| Formula | Space group | Case | Method | Remark | Result | experimental value |
|---|---|---|---|---|---|---|
| MgY2NiAg | Cmmm | biaxially strained by +4.5% in the (100) plane | BLYP | - | theoretical bandgap energy 0.00 eV | - |
| BAlAsBi | P3m1 | - | r2SCAN+rVV10 | - | V/N 21.9 Å³/atom | - |
| Cs2CuCr3F12 | R-3m | - | PBE+U | - | theoretical gap between occupied and unoccupied bands at the sampled k-points (may overestimate the band gap, reported as 0 below 0.1 eV) 0.00 eV | - |
| Ti3Ta2Ru4Cu | P4mm | biaxially strained by +0.8% in the (001) plane | PBEsol | - | strain perpendicular to the (001) plane -0.745 % | - |
| Rb2Cr2O7 | C2/c | uniaxially strained by -1.5% along [010] | LDA | - | V/N 15.9 Å³/atom | unstrained Rb2Cr2O7 (C2/c): volume = 17.69 Å³/atom (diffraction) |
| Cu | Fm-3m | - | PBEsol | - | V/N 11.2 Å³/atom | volume = 11.50 Å³/atom (diffraction) |
| Pb2HgSeTe2 | P3m1 | - | SevenNet-0 (machine-learned potential) | - | E_form -0.32 eV per atom | - |
| Cu2Cd3Sn3O8 | C2 | - | SevenNet-0+D3(BJ) (machine-learned potential) | doubtful: it relaxed to a cell whose proportions differ from the given one's by over 8% | softest optical mode frequency at q = 0 (negative if unstable) 31.00 cm^-1 | - |
| Y6GaC2Pb | P4/mmm | - | PET-OMAD-S (machine-learned potential) | - | V/N 22.6 Å³/atom | - |
| InGaP2 | P3m1 | sheared by +1.5% between the [11-20] and [1-100] axes | PBEsol | - | average nearest-neighbor distance ⟨dNN⟩ 2.403 angstrom; minimum first-shell distance around P 2.356 angstrom; maximum distance from P to its first-shell neighbors 2.544 angstrom | - |
| TiNbMo4 | P2/m | - | PBEsol | doubtful: it includes the strain energy of another functional's geometry | E_form -0.11 eV per atom | - |
| 2H-AlN | - | - | HSE06 | - | theoretical minimum vertical band gap 5.552 eV | band gap = 5.9 eV |
| B1 NaH | - | uniaxially strained by +2.4% along [001] | HSE06@PBE | - | theoretical bandgap energy 4.80 eV | - |
| Zn4Te3Se | P-43m | - | PBEsol | - | elastic modulus C44 33.27 GPa; polycrystalline Poisson's ratio ν (Hill average) 0.299; longitudinal acoustic velocity (polycrystalline average) 3.899 km/s; polycrystalline shear wave velocity 2.086 km/s; Debye temperature derived from elastic moduli 232.6 K | - |
| In3GaSe3S | P3m1 | biaxially strained by +2.4% in the (0001) plane | PET-OMat-S+D3(BJ) (machine-learned potential) | - | softest optical mode frequency at q = 0 (negative if unstable) 17.56 cm^-1 | - |
| TiZr2Se6 | Immm | - | MACE-MPA-0 (machine-learned potential) | - | V/N 22.6 Å³/atom | - |